CdSc₂O₄ (Fd3̄m) | HSE06 | calculated least direct gap 4.49 eV
Sb2O3 (Fd-3m) | HSE06 | calculated least direct gap 4.52 eV [experimental value: Sb2O3 (Pccn): band gap = 3.32 eV (powder, UV-Vis diffuse reflectance)]